Computed values

- monoclinic TeO2 (space group C2/c, monoclinic): r2SCAN+D3(BJ) mean electron mass 0.50 electron masses
- rhombohedral Ru2CoAl4 (space group R-3m, rhombohedral): DFT (PBEsol) energy of formation -0.45 eV per atom
- tetragonal NaLiTlPO4 (space group I-4, tetragonal): r2SCAN+D3(BJ) (remark: doubtful) hole mass (harmonic mean over directions) 0.912 m_e
- CuHgGe2P3As (space group P1): DFT (PBEsol) density of states within about 0.2 eV of the Fermi level 0.446 states/eV per atom
- tetragonal AgAlSe2 (space group I4/mcm, tetragonal): DFT (PBEsol) volume 20.5 Å³ per atom [observed: AgAlSe2 (I-42d): volume 23.83 Å³/atom (diffraction)]
- rhombohedral Sc5SeO4 (space group R-3m, rhombohedral): r2SCAN+D3(BJ)-ATM energy of formation -2.81 eV per atom
- tetragonal Ni2InSn3 (space group P4_2/mcm, tetragonal): DFT (PBEsol) energy of formation -0.23 eV per atom
- triclinic IBr3 (space group P-1, triclinic), at 1 GPa: r2SCAN+D3(BJ) hole mass (harmonic mean over directions) 1.686 m_e
- C2F3N (space group Cmc21), at 3 GPa: r2SCAN+D3(BJ) theoretical smallest direct gap 7.435 eV
- orthorhombic Ru2BC3 (space group Fmm2, orthorhombic): HSE12s theoretical band gap 0.00 eV
- cubic MgIn7 (space group Fm-3m, cubic): HSE12s theoretical band gap 0.00 eV
- Mg3Lu4Al (space group P4/mmm), +2.4% biaxial strain in the (001) plane: DFT (PBEsol) volume 24.2 Å³ per atom
- tetragonal Ca2RuZnO6 (space group I4/m, tetragonal): SevenNet-0 (machine-learned potential) lowest optical phonon at the zone centre (negative if imaginary) -124.6 cm⁻¹
- tetragonal Au2NiSn (space group P4/mmm, tetragonal): DFT-LDA volume 16.6 Å³ per atom
- tetragonal PtPd2Cu9 (space group P4/mmm, tetragonal), under uniaxial strain of -3% in the [100] direction: PET-OMat-S (machine-learned potential) energy relative to the unstrained cell 3.058 meV/atom, uniaxial stress, positive in tension -2.388 GPa
- ilmenite-type ZnGeO3, strained +4.5% in shear between [1-100] and [0001]: HSE06 hybrid DFT mean electron mass 0.27 electron masses